DFT results

Q: What does r2SCAN0 give for BGaIn2P3Sb [Amm2, orthorhombic]?
A: The ΔH_mix relative to In3BP3Sb (Amm2) and Ga3BP3Sb (Amm2) is 33.22 meV atom⁻¹.

Q: What does HSE06 hybrid DFT give for Ba2ScAgO4 [P4/mmm]?
A: The unit-cell parameter a is 4.122 Å, the c is 8.433 Å, the theoretical density is 5.695 g/cm³ and the average nearest-neighbor distance ⟨dNN⟩ is 2.220 Å.

Task: estimate the r2SCAN+SOC result for AgPt5 [Cmmm, orthorhombic].
Answer: density of states N(E) averaged over approximately EF ± 0.2 eV 1.049 states/eV per atom

Q: What does WC give for Cu7Si [Fm-3m, cubic] (remark: doubtful: the k-mesh, or the interpolation on it, may be too coarse)?
A: The density of states N(E) averaged over approximately EF ± 0.2 eV is 0.272 states/eV per atom.

Q: What does r2SCAN meta-GGA give for Li2MgS4Sn [P2/m, monoclinic]?
A: The theoretical density is 3.279 g/cm³, the average nearest-neighbor distance ⟨dNN⟩ is 2.571 Å, the unit-cell parameter a is 6.374 Å, the unit-cell parameter b is 3.700 Å, the c is 6.468 Å and the conventional unit cell angle β is 108.8 degrees.

When CaF2 (Fm-3m) is measured, the volume is 13.59 Å³/atom (298 K, diffraction).
Task: estimate the PBEsol+D3 result for α-calcium difluoride (started as fluorite).
Answer: mean atomic volume 13.1 Å^3/atom

Q: What does DFT (PBEsol) give for K2Na2O4Si [C2/m, monoclinic]?
A: The lowest ω_opt(Γ) (< 0 if imaginary) is -293.6 1/cm.

As measured, NiAs2 (Pa-3) has a volume of 16.01 Å³/atom (diffraction).
Task: estimate the SevenNet-l3i5 (machine-learned potential) result for pyrite-type nickel diarsenide [Pa-3, cubic].
Answer: mean atomic volume 16.2 Å^3/atom

Task: estimate the r2SCAN meta-GGA result for AlIn3Sc2Se6 [Cm, monoclinic] (remark: doubtful: the cells may differ in a second way, such as a distortion that only some of them made, so their differences needn't come from the stated change).
Answer: compression modulus 20 GPa

Q: What does MACE-MPA-0 (machine-learned potential) give for Cd3Se3TeZn [Cm, monoclinic] (+1.5% uniaxial strain along [100])?
A: The lowest ω_opt(Γ) (< 0 if imaginary) is 33.36 1/cm.

Task: estimate the HSE06 hybrid DFT result for Ga3LaZn2 [P6/mmm, hexagonal].
Answer: calculated Eg 0.00 eV

Task: estimate the PET-MAD-S 1.6 (machine-learned potential) result for GeN4SnZn2 [I-4, tetragonal].
Answer: mean atomic volume 12.4 Å^3/atom

Q: What does DFT (PBEsol) give for B2PdPt [I-4m2, tetragonal] (at 4.5 GPa)?
A: The lowest ω_opt(Γ) (< 0 if imaginary) is 111.0 1/cm.

Q: What does r2SCAN+D3(BJ)-ATM give for YAgSe2 [P-421m]?
A: The εs is 16.7.

Task: estimate the WC result for PdNi2Al3 [P4/mmm].
Answer: calculated Eg 0.00 eV

Q: What does SevenNet-0 (machine-learned potential) give for Cd4MgO5 [I4/m, tetragonal] (-2% biaxial strain in the (100) plane)?
A: The mean atomic volume is 12.7 Å^3/atom.

Q: What does HSE06 hybrid DFT give for AsGeK [P6_3mc, hexagonal] (on the lattice of KGeP)?
A: The calculated Eg is 1.38 eV.

Q: What does MS2 give for Rh3Ti [Pm-3m, cubic] (+3% uniaxial strain along [111], other dimensions held)?
A: The density of states N(E) averaged over approximately EF ± 0.2 eV is 0.809 states/eV per atom and the mean Fermi velocity ⟨vF⟩ is 4.266 10⁵ m/s.

Task: estimate the DFT (PBEsol) result for SrAgRhH6 [F-43m] (on the lattice of CaAgRhH6).
Answer: εs 9.9

Task: estimate the HSEsol result for Ba2FO3Sc [P4/nmm, tetragonal] (-1.6% uniaxial strain along [001]).
Answer: calculated Eg^dir 5.242 eV, elastic strain energy 1.445 meV atom⁻¹ and uniaxial stress (tension positive) -1.849 GPa

Task: estimate the HSE12s+SOC result for Ta6PtAg [Pm-3].
Answer: calculated Eg 0.00 eV

Task: estimate the HSE06+D3 result for H4SnNCl3 [R3] (remark: without LO-TO splitting).
Answer: highest-frequency Γ mode without LO–TO splitting 3469 1/cm

In the lab, SrTa2O6 (Pnma) shows a volume of 13.12 Å³/atom (diffraction).
Q: What does PET-OMAD-S (machine-learned potential) give for SrTa2O6 [C2/m]?
A: The mean atomic volume is 14.6 Å^3/atom.

Task: estimate the DFT-LDA result for Cu2GaAlS4 [I-42m].
Answer: formation enthalpy -0.81 eV atom⁻¹